DFT results

PET-MAD-S 1.6 (machine-learned potential) run on Ag6Si2O7 in P2/c finished: volume per atom = 13.4 Å3/atom; vs observed: volume 13.57 Å³/atom (diffraction)
OFR2 run on ThCu2Sb2 in P-3m1, +1.5% biaxial strain in the (0001) plane finished: volume per atom = 23.4 Å3/atom
r2SCAN+D3(BJ) run on triclinic C6H8O4 in #1 (remark: doubtful) finished: volume per atom = 8.7 Å3/atom; vs observed: volume 9.21 Å³/atom (293 K, diffraction)
MACE-MPA-0 (machine-learned potential) run on Ba3La6CoCu2 in P-31m finished: volume per atom = 39.2 Å3/atom
OFR2 run on cubic RhIn2 in #225 finished: volume per atom = 20.7 Å3/atom
BEEF-vdW run on alpha-O, +2% [010] uniaxial strain finished: volume per atom = 18.6 Å3/atom
r²SCAN run on monoclinic NaInAs in #12 finished: volume per atom = 26.9 Å3/atom
r²SCAN run on ZrTiSn2Se2 in P4mm finished: volume per atom = 21.3 Å3/atom
HSE06 run on tetragonal Ba6Bi3N2 in #139 (remark: doubtful: it relaxed to a cell whose proportions differ from the given one's by over 8%) finished: volume per atom = 37.6 Å3/atom
rVV10 run on hexagonal Sb2Te in #164, -3% [11-20] uniaxial strain finished: volume per atom = 33.6 Å3/atom
N12 run on Si5C3 in P-4m2, at 1.5 GPa finished: volume per atom = 11.0 Å3/atom
PBEsol run on orthorhombic TiNbSb in #62 finished: volume per atom = 18.7 Å3/atom
PET-MAD-S 1.6 (machine-learned potential) run on La2TiZnAs2O2 in P-4m2, +0.75% uniaxial strain along [100] finished: volume per atom = 19.1 Å3/atom
r²SCAN run on Ga2AlSb2As in C2221 finished: volume per atom = 26.8 Å3/atom
r²SCAN run on hexagonal MnGa2Al6 in #189, ordered P-62m structure with 67% unlike-atom pairs (remark: not the ground state; doubtful) finished: volume per atom = 15.0 Å3/atom
r²SCAN run on orthorhombic Zn6Hg2S6TeSe in #44, -0.8% biaxial strain parallel to (001) finished: volume per atom = 22.4 Å3/atom
rVV10 run on monoclinic SbSe2 in #12, +1% biaxial strain parallel to (001) finished: volume per atom = 28.9 Å3/atom
MACE-MPA-0 (machine-learned potential) run on tetragonal Ag2HgSiO4 in #82 finished: volume per atom = 14.2 Å3/atom
PET-OMat-S (machine-learned potential) run on monoclinic La4Zn4Al3In in #6 finished: volume per atom = 23.9 Å3/atom
PET-OMat-S (machine-learned potential) run on tetragonal Sc3IrZn2 in #139, +1% biaxial strain parallel to (001) finished: volume per atom = 18.2 Å3/atom
LDA run on tetragonal GeO2 finished: volume per atom = 9.4 Å3/atom; vs observed: volume 9.21 Å³/atom (diffraction)
HSE06 run on orthorhombic HfVMo2N2 in #38 finished: volume per atom = 12.4 Å3/atom
MACE-MPA-0+D3(BJ) (machine-learned potential) run on triclinic C12H10Br2CdN2O4 in #2 (remark: doubtful: it relaxed to a cell whose proportions differ from the given one's by over 8%) finished: volume per atom = 11.9 Å3/atom
PBEsol run on orthorhombic ZrO2 in #29, -1.5% biaxial strain parallel to (010) finished: volume per atom = 11.0 Å3/atom; vs observed: unstrained ZrO2 (Pca21): volume 11.28 Å³/atom (diffraction)
PBEsol run on monoclinic LaAlTeSe in #6, -0.75% [010] uniaxial strain finished: volume per atom = 26.1 Å3/atom
r2SCAN+rVV10 run on monoclinic NbSTe in #8, under 6 GPa pressure finished: volume per atom = 21.3 Å3/atom
r²SCAN run on Y3Ga2SiGe in Cm finished: volume per atom = 21.9 Å3/atom
r²SCAN run on Cd2AuZn3 in R-3m finished: volume per atom = 17.1 Å3/atom
HSE06 run on orthorhombic Ba2CdSb2 in #36 finished: volume per atom = 38.4 Å3/atom
PBEsol run on tetragonal Eu2Zn7Al in #115 finished: volume per atom = 18.5 Å3/atom
PBEsol run on CaAg2S2 in P-3m1, at 10 GPa finished: volume per atom = 17.8 Å3/atom
r2SCAN+rVV10 run on α-NiMoO4, +2.4% biaxial strain parallel to (001) finished: volume per atom = 12.3 Å3/atom